Computed values

crystal  symmetry  system  theory  remark  result  observed
Cu2AlBSe4  I-4  -  r2SCAN+SOC  -  average volume per atom 19.2 Å³/atom  -
AuGaO₈Se₂  C2/m  -  DFT (r2SCAN)  -  average volume per atom 15.2 Å³/atom  -
SrYAgTe3  Cmcm  -  DFT (LDA)  -  electron effective mass 0.64 m_e  -
MoRu  P6̄m2  -  DFT (r2SCAN)  -  in-plane ρ_0 × λ (⊥ c) 5.530 10⁻¹⁶ Ω m²; ρλ product along [001] 7.659 10⁻¹⁶ Ω m²  -
BrNaO₂Sr₂  R3̄m  -  DFT (PBEsol)  -  formation enthalpy -2.23 eV atom⁻¹  -
B₂GaN₄Sc  Cmmm  -  hybrid DFT (HSE06)  -  theoretical band gap 0.00 eV  -
rhombohedral BaBiO₃  R3̄  -  DFT (LDA)  doubtful: the cell's symmetry or starting geometry may have kept it from a lower structure  theoretical minimum direct energy gap 1.112 eV  -
Ge₃SiTi₄Zr₄  I4mm  -  vdW-DF-cx  doubtful: it includes the strain energy of another functional's geometry  ΔE_mix vs. P4/nmm ZrTiSi and P4/nmm ZrTiGe -0.009 meV atom⁻¹  -
Ru₂V  Immm  on the lattice of VNi2  hybrid DFT (HSE06)  -  lowest zone-center optical phonon frequency (negative if imaginary) 130.6 cm-1  -
GaPd  P2₁3  -  rSCAN  doubtful: it includes the strain energy of another functional's geometry  formation enthalpy -0.67 eV atom⁻¹  formation enthalpy -143 kJ/mol (give or take 0.024, by high-temperature direct synthesis calorimetry)
Al₆Ge₂Rh  P6̄2m  -  PET-OMAD-S (machine-learned potential)  -  Voigt–Reuss–Hill shear modulus 40.68 GPa; VRH Young's modulus 105.8 GPa; elastic constant C11 152.7 GPa; elastic constant C12 73.11 GPa; elastic constant C13 50.43 GPa; elastic constant C33 144.5 GPa  -
Al₄S₇Sr  C2/c  -  DFT (r2SCAN)  doubtful  electron effective mass 0.86 m_e  -
Pd₄Pt  Fmmm  -  PET-OMat-S (machine-learned potential)  -  highest zone-center phonon frequency of the computed cell 205.8 cm-1  -
BaMg2O3  P-3m1  -  DFT (r2SCAN)  -  average volume per atom 12.6 Å³/atom  -
Co₂GaZn  Fm3̄m  -  MS2  -  theoretical band gap 0.00 eV  -
ordered Ga₀.₂₅Al₀.₇₅As  R3m  -  DFT (PBEsol)  without LO-TO splitting  highest-frequency Γ mode without LO–TO splitting 376 cm-1  -